Simulation summary

Within LDA, a freestanding sheet of WMoS$_{2}$Se$_{2}$ (Cm) (2L) (remark: doubtful) is found to have an electron affinity of 4.2 eV. Experimentally, V2O5 (Pmmn) has a = 11.493, b = 3.562, c = 4.369 Å (powder X-ray diffraction, on the paper's own axes) and a density of 3.4 g/cm³ (given as relative density). alpha-vanadia was studied in r²SCAN, where its lattice constant a equals 3.549 Å, its lattice constant b equals 11.59 Å, its lattice constant c equals 4.275 Å, its density equals 3.436 g/cm³, its mean distance to the nearest neighbour equals 1.697 Å and its shortest distance between two atoms equals 1.590 Å. zinc-blende SiGe was studied in HSE06@PBE, where its calculated smallest direct gap equals 2.118 eV. As measured, K (bcc, Im-3m) has a mean surface energy of 0.149 J/m². Within AM05, a (0001)-oriented surface of hcp potassium metal (film thickness 15.6 Å) (remark: doubtful: it includes the strain energy of another functional's geometry) is found to have a surface energy of 0.1 J/m². A (1 0 0)-oriented surface of Cd$_{3}$SeS$_{2}$ (Imm2) (film thickness 8.4 Å) was studied in PBEsol, where its electron affinity equals 4.3 eV. Within r²SCAN, substitutional gold in fcc cobalt metal (1 out of 27) (remark: doubtful: it includes the strain energy of another functional's geometry) is found to have a substitution energy of 1.1 eV. The (010) surface of LaCN2Cl (P21/m) (4.0 Å film) was studied in PBEsol, where its calculated smallest direct gap equals 3.679 eV. A freestanding sheet of molybdenum(IV) telluride was studied in PBE, where its electron affinity equals 3.8 eV. Within PBE, the (111) surface of L12 ZrIr3 (Pm-3m) (6.9 Å film) is found to have a density of states within about 0.2 eV of the Fermi level of 1.202 states/eV per atom. Within rev-vdW-DF2, a neutral Se vacancy in MoSeTe (P-3m1) (under +1.2% of biaxial strain in the (0001) plane (on the ordered crystal's own axes), 24-atom cell, from the pure elements) is found to have a formation energy of 3.4 eV. Within PBEsol, SnGeSi$_{2}$O$_{8}$ (Pmmm) is found to have a lattice constant a of 2.868 Å, a lattice constant b of 6.264 Å, a lattice constant c of 6.274 Å, a density of 5.534 g/cm³, a mean distance to the nearest neighbour of 1.840 Å and a mean distance from Ge to its 6 nearest neighbours of 1.882 Å. Within PBEsol, a neutral magnesium antisite on the zinc site (site 2 of 2) in magnesium manganese zinc oxide (Mg$_{3}$MnZn$_{2}$O$_{6}$) (P3m1) (supercell of 36 atoms) (remark: not the ground state) is found to have a mean outward shift of the defect site's first shell of neighbours of -0.002 Å and a largest shift of a host atom of 0.020 Å.